Simulation summary

With LDA, we obtain for cubic AlAu2Sc [Fm-3m] a formation energy of -0.80 eV/atom. With r²SCAN, we obtain for orthorhombic YScN2 [Pmmn] a formation energy of -2.07 eV/atom. With N12, we obtain for Y2AuCu [P4/mmm] a formation energy of -0.45 eV/atom. With r²SCAN+rVV10, we obtain for orthorhombic Al2GaScN4 [Cmmm] a formation energy of -1.32 eV/atom. Calculations on rhombohedral Al4AgCaGe2 [R-3m] with r²SCAN+rVV10+SOC yield a formation energy of -0.30 eV/atom. Calculations on trigonal Bi2O2S [P-3m1] with LAK yield a formation energy of -1.07 eV/atom. With N12, we obtain for monoclinic Hg2Ge2Sb3As [C2] a formation energy of 0.08 eV/atom. With LDA, we obtain for tetragonal AlAu3Pd4 [I4/mmm] a formation energy of -0.38 eV/atom. With PET-OMAD-S (machine-learned potential), we obtain for rhombohedral Ga2In3As4P [R3m] a formation energy of -0.22 eV/atom. With GGA-PBEsol, we obtain for cubic Cu4YCa [F-43m] a formation energy of -0.11 eV/atom. With r²SCAN+SOC, we obtain for rhombohedral SnBaRb2I6 [R3] a formation energy of -1.58 eV/atom. With optB88-vdW, we obtain for tetragonal Pd2Fe2Cr [I4/mmm] (remark: doubtful) a formation energy of 0.06 eV/atom. Calculations on Cs2SrMnBr6 [Fm-3m] with LDA (remark: doubtful: it includes the strain energy of another functional's geometry) yield a formation energy of -1.77 eV/atom. With r²SCAN, we obtain for trigonal W2PtCoP4 [P-3m1] a formation energy of -0.44 eV/atom. With LDA, we obtain for tetragonal Ag2BaTe2 [I4/mmm] a formation energy of -0.73 eV/atom. Calculations on tetragonal MoTi2Cd [P4/mmm] with vdW-DF3-opt2 yield a formation energy of -0.14 eV/atom. With r²SCAN, we obtain for trigonal Ga2Ru2Ge [P-3m1] a formation energy of -0.21 eV/atom. With GGA-PBEsol, we obtain for hexagonal YCsO2 [P63/mmc] a formation energy of -2.74 eV/atom. Calculations on tetragonal RbO4Cl [I-42m] with GGA-PBEsol yield a formation energy of -0.76 eV/atom. As measured, RbO4Cl (Pnma) has a formation enthalpy of -437.2 kJ/mol (298.15 K, evaluated thermochemical table). With PET-OMat-S (machine-learned potential), we obtain for monoclinic In6P3Sb2As [C2/m] a formation energy of 0.02 eV/atom. With LDA, we obtain for Sc2S2Se [Immm] a formation energy of -1.96 eV/atom. Calculations on rhombohedral In4BAs5 [R3m] with rMS-RPBEl (remark: doubtful: it includes the strain energy of another functional's geometry) yield a formation energy of 0.02 eV/atom. With MS1, we obtain for tetragonal GaIr2Nb [I4/mmm] a formation energy of -0.58 eV/atom. Calculations on ZrPt2Ga [P63/mmc] with HSE yield a formation energy of -1.20 eV/atom. Calculations on HfNb2S6 [P-31m] with LDA yield a formation energy of -1.53 eV/atom. With r²SCAN, we obtain for MgV2Cl6 [C2/m] (remark: not the ground state; doubtful: it includes the strain energy of another functional's geometry) a formation energy of -1.86 eV/atom. Calculations on MgZn3S3Se [Amm2] with GGA-PBEsol yield a formation energy of -0.93 eV/atom. With r²SCAN, we obtain for VAl [P21/m] a formation energy of -0.29 eV/atom. Calculations on orthorhombic Rh2CaC2 [Fddd] with r²SCAN+SOC yield a formation energy of -0.03 eV/atom. With PET-MAD-S 1.6 (machine-learned potential), we obtain for Cs2RbSbF6 [Fm-3m] a formation energy of -2.80 eV/atom. With GGA-PBEsol, we obtain for cubic GaCoRuHf [F-43m] a formation energy of -0.56 eV/atom. Calculations on trigonal In2La3Si [P-3m1] with r²SCAN yield a formation energy of -0.61 eV/atom.